At the LDA level, rhombohedral InAl4P4Sb (R3m) (remark: without LO-TO splitting) shows a highest phonon wavenumber at q = 0 (without LO–TO splitting) of 463 cm⁻¹.

At the r2SCAN+rVV10 level, rhombohedral Bi2As2STe5 (R3m) shows a volume of 30 Å3/atom.

At the PET-OMAD-S (machine-learned potential) level, Li5AuO2Te (P4/mmm) shows a bulk modulus of 47 GPa.

According to BLYP, trigonal K3BrI2 (P-3m1) has an E_form of -1.9 eV/atom.

At the PET-OMat-S (machine-learned potential) level, rhombohedral NaSbSe2 (R-3m) (+1.5% biaxial strain in the (11-20) plane, other dimensions held) shows a wavenumber of the lowest-lying optical phonon at the Brillouin zone centre (negative if imaginary) of 47.34 cm⁻¹.

According to LDA, cubic InYAuAg (F-43m) has an isotropic Poisson ratio (VRH) of 0.378, a longitudinal sound velocity v_l (polycrystalline) of 3.730 km s⁻¹, an isotropic aggregate V_S of 1.652 km s⁻¹ and a Debye temperature from elastic constants of 205.8 K.

At the PET-OMat-S (machine-learned potential) level, tetragonal RhPd3Zn4 (P4/mmm) shows a G_H of 50.35 GPa, a VRH Young's modulus of 135.5 GPa, an elastic modulus C11 of 238.1 GPa, an elastic modulus C12 of 70.74 GPa, an elastic modulus C13 of 130.7 GPa and an elastic modulus C33 of 175.2 GPa.

According to GGA-PBEsol, orthorhombic LaLuSe3 (Pnma) has a computed smallest direct gap of 1.651 eV.

At the HSE06 level, ScRh2CuB (P4/mmm) shows a computed energy band gap of 0.0 eV.

At the HSE12s level, rhombohedral CsOsF6 (R-3m) (+3.6% shear strain between [1-100] and [11-20]) shows a computed energy band gap of 4.3 eV.

At the r²SCAN level, monoclinic Ca2PdSn3 (Cm) shows a mean density of states in a window of roughly ±0.2 eV centred on E_F of 0.376 states/eV per atom, a Drude plasma energy ħω_p averaged over directions of 3.061 eV and a (ρλ)_avg over directions of 31.13 10⁻¹⁶ Ω m².

At the GGA-PBEsol level, trigonal Sc2GaAlN4 (P3m1) shows a Debye temperature from elastic constants of 569.6 K.

According to r²SCAN, monoclinic Tl2HfBr2I4 (C2/m) has a volume of 39 Å3/atom.

According to HISS, trigonal In4NAs3 (P3m1) (at 4.5 GPa) has a computed energy band gap of 0.0 eV.

At the r²SCAN level, rhombohedral RbBrF2 (R-3m) (-0.75% biaxial strain in the (0001) plane) shows an a of 4.582 Å, a c of 17.75 Å, a mass density of 3.140 g/cm³, an average nearest-neighbor distance of 2.188 Å, a shortest bond length from Rb to its first coordination sphere of 2.821 Å and a maximum first-shell Rb–neighbour separation r_max of 2.821 Å.

At the GGA-PBEsol level, LaNi3ZnAl (P2/m) shows a wavenumber of the lowest-lying optical phonon at the Brillouin zone centre (negative if imaginary) of 90.17 cm⁻¹, an electron-phonon mass enhancement parameter λ of 0.375 and a 300 K electron mean free path of 4.914 nm.

At the r²SCAN level, tetragonal Ti8Mo2CoNi (I4/mmm) shows a mass density of 6.279 g/cm³, an average nearest-neighbor distance of 2.647 Å, an a of 4.392 Å, a c of 18.98 Å and an average distance from the Co site to its 8 nearest neighbors of 2.619 Å.

At the WC level, trigonal MoZr2C3 (P3m1) shows a volume of 15 Å3/atom.

At the HISS level, AlB2 (P6/mmm) (remark: without LO-TO splitting) shows a highest phonon wavenumber at q = 0 (without LO–TO splitting) of 1041 cm⁻¹. When AlB2 (P6/mmm) is measured, the highest zone-centre phonon is 980 cm⁻¹ (hexagonal AlB2-type, Raman scattering).

At the HSE06 level, tetragonal CaIrRuSi2 (I-4m2) shows a computed energy band gap of 0.0 eV.

According to GGA-PBEsol, hexagonal RbZnAs (P63/mmc) has a wavenumber of the lowest-lying optical phonon at the Brillouin zone centre (negative if imaginary) of 44.75 cm⁻¹.

At the r²SCAN level, trigonal LuIn6GaN8 (P3m1) (remark: without LO-TO splitting) shows a highest phonon wavenumber at q = 0 (without LO–TO splitting) of 664 cm⁻¹.

According to MACE-MPA-0 (machine-learned potential), tetragonal CoNiRu4 (P4/mmm) has a bulk modulus of 250 GPa.

At the MACE-MPA-0 (machine-learned potential) level, hexagonal ScCo3B2 (P6/mmm) (+2% uniaxial strain along [11-20]) shows a wavenumber of the lowest-lying optical phonon at the Brillouin zone centre (negative if imaginary) of 148.8 cm⁻¹.